Calculated properties

| Formula | Theory | Mean atomic volume [Å^3/atom] | lab value |
|---|---|---|---|
| fluorite-type strontium chloride | r2SCAN meta-GGA | 28.4 | volume 28.30 Å³/atom (diffraction) |